{"compound": "Li5Mn2P3O6", "space_group": "P2, monoclinic", "method": "HSE06", "calculated band-gap energy [eV]": 1.3}
{"compound": "GeS2", "space_group": "I-4, tetragonal", "method": "DD-r²SCANH with spin-orbit coupling", "calculated band-gap energy [eV]": 4.9, "lab value": "GeS2 (phase not stated): band gap 3.4 eV"}
{"compound": "alpha-LiSiON", "method": "HSE06", "calculated band-gap energy [eV]": 7.1}
{"compound": "Cr2Te2S", "space_group": "Pbcn, orthorhombic", "method": "HSE06", "calculated band-gap energy [eV]": 0.0}
{"compound": "Pd2SnF12", "space_group": "R-3, rhombohedral", "method": "r²SCAN", "calculated band-gap energy [eV]": 1.8}
{"compound": "LaMgGaTe4", "space_group": "Pnma, orthorhombic", "method": "DD-r²SCANH with spin-orbit coupling", "calculated band-gap energy [eV]": 1.7}
{"compound": "Ru2Pd3Sb5", "space_group": "P-1, triclinic", "method": "r²SCAN+rVV10", "calculated band-gap energy [eV]": 0.0}
{"compound": "MgSn2O5", "space_group": "Pm, monoclinic", "system": "no spin", "method": "r²SCAN+U+rVV10", "calculated band-gap energy [eV]": 1.3}
{"compound": "ZrRh2Pt5Al4", "space_group": "I4/mmm, tetragonal", "method": "r²SCAN", "calculated band-gap energy [eV]": 0.0}
{"compound": "PdH", "space_group": "Fm-3m, cubic", "method": "r²SCAN+rVV10", "calculated band-gap energy [eV]": 0.0, "lab value": "band gap 0 eV (a metal, no gap)"}
{"compound": "Na3Si3N5", "space_group": "Cm, monoclinic", "method": "GW (G0W0 from r²SCAN)", "calculated band-gap energy [eV]": 4.6}
{"compound": "B5C2", "space_group": "Pnma, orthorhombic", "method": "r²SCAN", "calculated band-gap energy [eV]": 2.9}
{"compound": "Mg2CrO4", "space_group": "Pbcm, orthorhombic", "method": "r²SCAN", "calculated band-gap energy [eV]": 0.5}
{"compound": "Cs2MgTe2", "space_group": "Ibam", "method": "HSE06", "calculated band-gap energy [eV]": 3.1}
{"compound": "CrTeI", "space_group": "P3m1", "method": "r²SCAN+rVV10", "calculated band-gap energy [eV]": 0.6}
{"compound": "Sc2TiAl", "space_group": "Cmcm", "method": "r²SCAN", "calculated band-gap energy [eV]": 0.0}
{"compound": "cubic perovskite NaSbO3", "method": "r²SCAN", "calculated band-gap energy [eV]": 0.3, "lab value": "NaSbO3 (ilmenite, R-3): band gap 3.6 eV"}
{"compound": "low quartz (SiO2)", "method": "an optimally tuned hybrid", "calculated band-gap energy [eV]": 10.2, "lab value": "band gap 9.0 eV (quartz, approximate)"}
{"compound": "Ga3TiS6", "space_group": "P-31m", "method": "r²SCAN+rVV10", "calculated band-gap energy [eV]": 0.3}
{"compound": "Mg2Fe2O5", "space_group": "P-3m1", "method": "HSE06", "calculated band-gap energy [eV]": 3.1}
{"compound": "Zn3InN3", "space_group": "I41/amd, tetragonal", "method": "r²SCAN", "calculated band-gap energy [eV]": 0.0}
{"compound": "MgVO2", "space_group": "C2/m, monoclinic", "method": "r²SCAN+U", "calculated band-gap energy [eV]": 2.5}
{"compound": "Ba3Sr6La6Al6Re4O35", "space_group": "C2/m", "method": "r²SCAN", "calculated band-gap energy [eV]": 1.3}
{"compound": "YGe3N3", "space_group": "P-3m1, trigonal", "method": "r²SCAN", "calculated band-gap energy [eV]": 0.0}